Computed values

[PBEsol] Cd2Zn3S3Se2 (R3m, rhombohedral) (remark: without LO-TO splitting): highest optical phonon frequency at Γ = 320 1/cm
[BLYP] MgAuZn2Se4 (I-42m, tetragonal): mean density of states in a window of roughly ±0.2 eV centred on E_F = 0.726 states/eV per atom
[vdW-DF2] LaZrCo2Si2 (P-3m1), -3% biaxial strain in the (0001) plane: computed band-gap energy = 0.00 eV
[PBEsol] BaNbNiAs2 (I-4m2, tetragonal): compression modulus = 75 GPa
[r2SCAN] Ga2BP3 (Cmc2_1, orthorhombic), +1.5% uniaxial strain along [010]: volume per atom = 17.1 Å3/atom
[PBEsol] Ge5C3 (R3m, rhombohedral), on the lattice of Si5C3: softest optical mode frequency at q = 0 (negative if unstable) = -45.50 1/cm
[PBEsol] Ni2Sn (P4/nmm) (remark: without LO-TO splitting): highest optical phonon frequency at Γ = 250 1/cm
[r2SCAN] Rb3BAs2 (C2/c, monoclinic): d_min(B–first shell) = 1.869 Å, longest B bond length in the first coordination shell = 1.869 Å
[HSE06] In5GaAs2Sb4 (C2, monoclinic): volume per atom = 31.7 Å3/atom
[mTASK] InAl2P2As (I-4m2): m_h* (harmonic average over directions) = 0.319 m_0
[AM05] MgZn3S2Te2 (C2, monoclinic), +0.8% uniaxial strain along [100]: computed band-gap energy = 1.60 eV
[LDA] Zn3Sb6Se2S (Cm, monoclinic): volume per atom = 26.6 Å3/atom
[LDA] CsNaMoCl6 (P312, trigonal), -2.4% biaxial strain in the (0001) plane: mean density of states in a window of roughly ±0.2 eV centred on E_F = 0.805 states/eV per atom, spin polarization P close to the Fermi level = 100 %, maximum site-projected spin moment = 1.821 μ_B
[PBEsol] trigonal BaSi2 (P-3m1), +1.5% biaxial strain in the (0001) plane, other dimensions held: phonon-limited in-plane resistivity ρ_ab at 300 K = 25.30 uOhm cm, phonon-limited resistivity along the c axis at 300 K = 48.88 uOhm cm, electron-phonon mass enhancement parameter λ = 0.467, electron mean free path λ (300 K) = 6.890 nm
[MACE-MPA-0 (machine-learned potential)] Li2NaInCl6 (R3, rhombohedral): formation enthalpy = -1.64 eV atom⁻¹
[PBEsol] CsN3 (R-3m, rhombohedral): compression modulus = 14 GPa [experiment: CsN3 (I4/mcm): bulk modulus 18 GPa (powder, 295 K, synchrotron XRD in a diamond anvil cell)]